Simulation summary

formula	symmetry	case	method	remark	result	measured
La2H2Te2SeS	Pm	-	rev-vdW-DF2	doubtful	hole effective mass (harmonic mean over directions) 0.676 mₑ	-
4H-tin(IV) sulfide	P63mc	+2.25% [1-100]/[11-20] shear strain	HSE06+D3	-	calculated lowest direct bandgap 2.516 eV; E_strain 1.818 meV per atom; τ 1.093 GPa	unstrained SnS2 (P-3m1): smallest direct gap = 2.88 eV (optical measurement)
MnGaGe	P4/nmm	-2.4% uniaxial strain along [100], other dimensions held	HSE06	-	total magnetic moment per atom 1.25 μB per atom	unstrained MnGaGe (P4/nmm): saturation moment per atom = 0.5533 μB (4.2 K, saturation magnetization)
Ti6GeSi	P-6m2	-	HSE06	-	density of states N(E) averaged over approximately EF ± 0.2 eV 0.696 states/eV per atom	-
MoNi2Al	P4/mmm	-	PET-OMat-S (machine-learned potential)	-	second-order elastic constant C44 142.0 GPa; Voigt-Reuss-Hill Poisson ratio ν_VRH 0.320; polycrystalline P-wave velocity 6.048 km/s; S-wave velocity of the polycrystalline material 3.111 km/s; θD^el 446.4 K	-
HgTe	F-43m	-4.5% biaxial strain in the (001) plane, other dimensions held	r2SCAN	-	E_strain 43.30 meV per atom; ⟨σ∥⟩ (tension positive) -4.832 GPa	-
W4C3	Cmmm	in the V4C3 lattice	PBEsol	-	density of states N(E) averaged over approximately EF ± 0.2 eV 0.339 states/eV per atom	-
IrAgCu3	Cm	-	PET-OMat-S (machine-learned potential)	-	atomic volume 13.7 Å³ per atom	-
BeZn3Te4	P-4m2	-	mBJ	-	calculated energy band gap 2.71 eV	-
Sc2NiAl	P4/mmm	-	AM05	-	enthalpy of formation -0.47 eV atom⁻¹	-
γ′-Ni3Ga	-	-	HSE06	doubtful	atomic volume 11.3 Å³ per atom	-
FePt2Ni	P4/mmm	-1.5% uniaxial strain along [001]	PBEsol	-	total magnetic moment per atom 1.17 μB per atom	-
Mg2Hg2Se3Te	R3m	biaxially strained by +2% in the (11-20) plane	r²SCANh	-	calculated lowest direct bandgap 0.740 eV; E_strain 5.480 meV per atom; ⟨σ∥⟩ (tension positive) 1.497 GPa	-
AuPd4In	P3m1	in the AuAg4In lattice	r2SCAN	-	ħω_p (directional average) 4.370 eV; Drude ħω_p (ab-plane component) 4.603 eV; Drude ħω_p (c-axis component) 3.861 eV; mean ρ0 × λ over crystal directions 12.22 10⁻¹⁶ Ω m²; ab-plane ρ × λ 9.906 10⁻¹⁶ Ω m²; ρλ along the c-axis 22.90 10⁻¹⁶ Ω m²	-
CaO2	Immm	at 5 GPa	r2SCAN	-	longest Ca bond length in the first coordination shell 2.381 Å; relative volume change -4.340 %	-
Ga3AlPN3	Pm	-0.8% uniaxial strain parallel to [100]	SevenNet-0 (machine-learned potential)	without LO-TO splitting	ω_max(Γ) 527 1/cm	-